Q: What does TPSS give for MoSb2 [Pnnm] (on the lattice of CrSb2)?
A: The near-Fermi-level density of states (DOS, window half-width ≈ 0.2 eV) is 0.781 states/eV per atom.

Task: estimate the DFT-PBEsol result for Ga5AlN6 [Cm].
Answer: electron effective mass m* 0.20 m0

Task: estimate the PET-OMat-S (machine-learned potential) result for MnNbGa2 [Pmn2_1] (remark: not the ground state).
Answer: formation energy -0.14 eV per atom

Task: estimate the GFN1-xTB (tight binding) result for ordered Ge0.25Si0.75 [P2/m] ([100] axis strained by +1%, remaining dimensions unchanged) (remark: without LO-TO splitting).
Answer: ω_max(Γ) 437 1/cm
In experiments on Ge0.25Si0.75 (diamond-type random alloy, Fd-3m), the highest zone-centre phonon is 502 cm⁻¹ (film, 300 K, Raman scattering).

Task: estimate the PET-OMat-S (machine-learned potential) result for Nb6InSn [Pm-3] (remark: without LO-TO splitting).
Answer: ω_max(Γ) 185 1/cm

Task: estimate the SevenNet-0 (machine-learned potential) result for W2Co2CS [Pmn2_1].
Answer: V/N 11.7 A^3/atom

Task: estimate the DFT-PBEsol result for ordered In0.625Al0.25Ga0.125S [C2].
Answer: formation energy -0.63 eV per atom

Task: estimate the WC result for Li4TiO4 [Cmcm].
Answer: theoretical electronic band gap 4.68 eV

Q: What does DFT-r2SCAN give for rhodochrosite (MnCO3) [R-3c] (-1% (10-10) biaxial strain)?
A: The V/N is 10.1 A^3/atom.
Experiment gives unstrained MnCO3 (R-3c) a volume of 10.29 Å³/atom (295 K, diffraction).

Task: estimate the MACE-MPA-0+D3(BJ) (machine-learned potential) result for ordered Mg0.5Zn0.5O [P3m1] (+1.2% (0001) biaxial strain).
Answer: V/N 12.1 A^3/atom

Q: What does PBE+D3(BJ) give for NbSe2Br2 [C2/m] (remark: doubtful)?
A: The static dielectric constant κ is 8.4.

Q: What does vdW-DF2 give for ordered CdS0.6Se0.4 [R3m] (at 8 GPa)?
A: The theoretical smallest direct gap is 0.694 eV.

Task: estimate the DFT-PBE result for InGa2Al2As5 [Cm] (-2% uniaxial strain along [010]).
Answer: distance from As to its farthest first-shell neighbor 2.657 Å and mean ε_trans 0.477 %

Q: What does DFT-PBEsol give for TaMnC [I-4m2] (remark: not the ground state)?
A: The V/N is 11.9 A^3/atom.

Task: estimate the GW (G0W0@PBE) result for ordered W0.5Mo0.5Te2 [P-6m2] (+1.5% (0001) biaxial strain).
Answer: theoretical electronic band gap 0.99 eV

Task: estimate the DFT-r2SCAN result for ordered AlP0.75Sb0.25 [R3m] (+2% [0001] uniaxial strain).
Answer: theoretical electronic band gap 0.27 eV

Q: What does PET-MAD-S 1.6 (machine-learned potential) give for ordered In0.75Ga1.25NAs [P3m1]?
A: The formation energy is -0.06 eV per atom.

Task: estimate the PET-OMat-S (machine-learned potential) result for ordered SnS0.25Se0.25Te0.5 [Pm] (remark: doubtful: it includes the strain energy of another functional's geometry).
Answer: formation energy -0.35 eV per atom

Task: estimate the PET-OMAD-S (machine-learned potential) result for rhombohedral Bi.
Answer: V/N 34.4 A^3/atom
As measured, it has a volume of 35.39 Å³/atom (diffraction).

Task: estimate the DFT-PBEsol result for InN (+0.5% (11-20) biaxial strain).
Answer: total energy per atom referenced to zero strain 0.455 meV atom⁻¹ and mean in-plane normal stress in the tension-positive convention 1.075 GPa

Q: What does PBE+U give for Cs6Fe2O5 [C2/m]?
A: The lattice constant a is 7.543 Å, the lattice constant b is 12.58 Å, the c is 7.457 Å and the β (conventional cell) is 95.10 degrees.

Task: estimate the PET-OMat-S (machine-learned potential) result for Zr2VC [P6_3/mmc].
Answer: elastic constant C44 35.47 GPa, Poisson's ratio (Voigt–Reuss–Hill average) 0.331, aggregate compressional wave velocity V_P 5.347 km/s, shear sound speed (polycrystalline) 2.685 km/s and Debye temperature derived from elastic moduli 353.7 K

Q: What does DFT-r2SCAN give for Fe3Co4PtPd4 [Pmm2] (-0.75% (010) biaxial strain)?
A: The net magnetic moment μ is 1.53 μB/atom.

Q: What does LAK give for MgCd2S3 [Pmn2_1]?
A: The directional harmonic mean hole mass ⟨1/m_h*⟩⁻¹ is 0.673 m0.

Q: What does AM05 give for Cs2AgGaCl6 [Fm-3m] (remark: doubtful: it includes the strain energy of another functional's geometry)?
A: The formation energy is -1.31 eV per atom.

Q: What does DFT-r2SCAN give for Al2PAs [R3m] (+1% biaxial strain in the (0001) plane)?
A: The total energy per atom referenced to zero strain is 2.452 meV atom⁻¹ and the mean in-plane normal stress in the tension-positive convention is 1.822 GPa.

Task: estimate the DFT-PBE result for ordered NaTa0.5Nb0.5O3 [P4/mmm].
Answer: electron effective mass m* 0.40 m0

Q: What does DFT-PBEsol give for Cu2PbTiO4 [I-4m2] (at 20 GPa) (remark: doubtful)?
A: The near-Fermi-level density of states (DOS, window half-width ≈ 0.2 eV) is 0.226 states/eV per atom.

Q: What does DFT-PBEsol give for Zr3N [R-3c]?
A: The ρ is 6.760 g/cm^3, the nearest-neighbor distance averaged over all atoms is 2.244 Å, the lattice constant a is 5.611 Å, the c is 15.55 Å and the average of the 6 shortest interatomic distances from the N site is 2.244 Å.

Task: estimate the DFT-r2SCAN result for ordered Cd0.5Hg0.5S0.75Se0.25 [P3m1] (+2% (10-10) biaxial strain).
Answer: lowest q = 0 optical phonon frequency ν_opt (minus sign if imaginary) 21.71 1/cm

Task: estimate the DFT-PBEsol result for beta-SiC (-0.5% (111) biaxial strain).
Answer: lattice constant a 4.346 Å, ρ 3.244 g/cm^3, nearest-neighbor distance averaged over all atoms 1.880 Å, distance from carbon to the closest atom in its first coordination shell 1.880 Å, distance from C to its farthest first-shell neighbor 1.886 Å and strain along the (111) plane normal 0.108 %
In experiments on unstrained SiC (β (cubic), F-43m), a = 4.36 Å. In experiments on unstrained SiC (β, F-43m), the density is 3.2 g/cm³ (powder).

Task: estimate the DFT-PBE result for ordered LiTa0.5Nb0.5O3 [Amm2].
Answer: directional harmonic mean hole mass ⟨1/m_h*⟩⁻¹ 3.284 m0